Formula  Space group  System  Method  Remark  Result  measured
orthorhombic ordered Ga$_{0.5}$Al$_{0.5}$As  Pmc2$_{1}$, #26  -  HSE06  -  calculated smallest direct gap 1.840 eV  -
orthorhombic Sc$_{6}$Ir$_{3}$NiPd$_{2}$  Cmmm, #65  -  HSE06  -  density of states within about 0.4 eV of the Fermi level 0.379 states/eV per atom; energy of mixing from Sc2IrPd and Sc2IrNi in the P4/mmm structure 7.438 meV/atom  -
hexagonal ScCo$_{3}$B$_{2}$  P6/mmm, #191  -  PET-OMat-S (machine-learned potential)  -  highest zone-centre vibration of the computed cell 733.1 cm⁻¹  -
Ag5Sn  R32  -  r2SCAN  -  density 9.989 g/cm³; mean distance to the nearest neighbour 2.942 Å; lattice constant a 5.125 Å; lattice constant c 14.43 Å; mean distance from the Ag site to its 12 nearest neighbours 2.954 Å  -
cubic C (carbon)  Fd$\bar{3}$m, #227  shear strain of +2.25% between the [001] and [110] directions  HSE06  -  calculated smallest direct gap 6.656 eV; energy relative to the unstrained cell 5.355 meV/atom; shear stress 13.69 GPa  unstrained C (Fd-3m): smallest direct gap 7.3 eV (ultraviolet reflectance with Kramers-Kronig analysis)
rhombohedral VS$_{2}$ (vanadium disulfide)  R3m, #160  uniaxial strain ∥ [1$\bar{1}$00]: -2.4%  r²SCAN+D3(BJ)  -  magnetic moment 0.32 μB/atom  -
hexagonal MoRu$_{2}$Ni  P$\bar{6}$m2, #187  1.5 GPa  HSEsol  -  density of states within about 0.2 eV of the Fermi level 0.893 states/eV per atom; mean Fermi velocity 3.967 10⁵ m/s  -
rock salt tin arsenide  -  -  PBEsol  -  volume 23.3 Å³/atom  -
orthorhombic TiV$_{2}$  Cmmm, #65  -  HSE06  -  calculated band gap 0.00 eV  -
tetragonal MgAg$_{2}$SiS$_{4}$  I$\bar{4}$, #82  -  AM05  -  volume 21.2 Å³/atom  -
tetragonal SrCu$_{2}$SiSe$_{4}$  I$\bar{4}$2m, #121  -  PBEsol  without LO-TO splitting  highest zone-center phonon 409 cm-1  -
orthorhombic Zr$_{6}$Ta$_{3}$Ir$_{2}$Rh  Cmmm, #65  under biaxial strain of +2.25% in the (100) plane  r2SCAN  without LO-TO splitting  highest zone-center phonon 207 cm-1  -
trigonal La$_{3}$As$_{2}$Sb  P$\bar{3}$m1, #164  -  HSE06  -  elastic constant C33 104.2 GPa; elastic constant C44 53.54 GPa; Poisson's ratio (Hill average) 0.241; longitudinal speed of sound in a polycrystal 4.408 km/s; transverse speed of sound in a polycrystal 2.574 km/s; elastic Debye temperature 269.9 K  -
cubic Ba$_{2}$AuAs  Fm$\bar{3}$m, #225  -  r²SCAN+D3(BJ)  -  volume 31.5 Å³/atom  -
orthorhombic ScTaO$_{4}$ (scandium tantalate)  Cmmm, #65  -  MACE-MPA-0 (machine-learned potential)  -  formation energy -3.33 eV/atom  -
rhombohedral Sb$_{4}$Al$_{3}$PAs$_{6}$  R3m, #160  -  TM  -  formation energy 0.03 eV/atom  -